AM05 predicts that vacancy-ordered double perovskite cesium chlorostannate has a B_0 of 9 GPa.
DFT-PBEsol gives Hf3Pd2Sn3 [P-62m] a DOS near E_F (about ±0.2 eV) of 0.513 states/eV per atom.
DFT-HSE06 gives Rb4ZrTiP4 [I222] a calculated min. direct gap of 1.209 eV, a Voigt–Reuss–Hill shear modulus of 9.48 GPa, a Young's modulus (Voigt–Reuss–Hill average) of 25.03 GPa, a Hill-averaged Poisson ratio of 0.320, a polycrystalline longitudinal elastic wave velocity v_l of 3.452 km/s and a S-wave velocity of the polycrystalline material of 1.776 km/s.
DFT-PBEsol predicts that Cr6Al2GaB6 [C2/m] has a crystallographic density D_x of 5.986 g/cc, a ⟨d_NN⟩ of 2.006 Å, a length of lattice vector a of 6.504 Å, a b of 10.96 Å, a c-axis lattice parameter of 4.111 Å and a β angle of the conventional unit cell of 108.5 °.
In the lab, unstrained Bi2WO6 (Pca21) shows a volume of 13.55 Å³/atom (diffraction). DFT-PBEsol gives Bi2WO6 [Aea2] (-1% biaxial strain in the (100) plane) a volume per atom of 13.6 Å^3/atom.
r2SCAN+D4 predicts that C4N5S3 [P-1] (+2% [010] uniaxial strain, lateral dimensions fixed) has a DOS near E_F (about ±0.4 eV) of 0.183 states/eV per atom, an E_strain of 0.715 meV/atom and a tension-positive uniaxial stress of 0.802 GPa.
DFT-HSE06 predicts that CaPt6B2 [P6/mmm] has a formation enthalpy of -0.69 eV atom⁻¹.
DFT-HSE06 predicts that C5FeSe5 [C2/c] (under biaxial strain of -1% in the (100) plane) has a calculated E_g of 2.25 eV.
DFT-HSE06 gives Au2GeS3 [Imm2] a calculated E_g of 0.00 eV.
Experiment gives unstrained SiC (4H, P63mc) a hole mass of 1 m_e (300 K). DFT (LDA) predicts that SiC (carborundum) [P3m1] ((11-20)-plane biaxial strain: +2%, cell clamped out of plane) has a hole effective mass (harmonic mean over directions) of 0.623 m0.
DFT-HSE06 predicts that Zr4Te5S [C2/m] (remark: doubtful: it includes the strain energy of another functional's geometry) has a formation enthalpy of -1.18 eV atom⁻¹.
DFT-r2SCAN gives ScRh2Ga4 [R-3m] a DOS near E_F (about ±0.2 eV) of 0.452 states/eV per atom, a Voigt–Reuss–Hill shear modulus of 40.67 GPa, a Young's modulus (Voigt–Reuss–Hill average) of 110.9 GPa, an elastic stiffness c11 of 220.2 GPa, an elastic stiffness c12 of 126.3 GPa and an elastic stiffness c13 of 77.12 GPa.
DFT-r2SCAN predicts that ZrTiCu [P4/nmm] has a DOS near E_F (about ±0.2 eV) of 0.596 states/eV per atom.
DFT-PBEsol gives Pb3Cd3SSe5 [P3m1] a calculated E_g of 0.72 eV.
r2SCAN+SOC predicts that MgAg5 [C2/m] (remark: doubtful: it includes the strain energy of another functional's geometry) has a formation enthalpy of -0.08 eV atom⁻¹.
r2SCAN+rVV10 gives CrSiO3 [Pmma] (remark: not the ground state; doubtful) a hole effective mass (harmonic mean over directions) of 2.498 m0.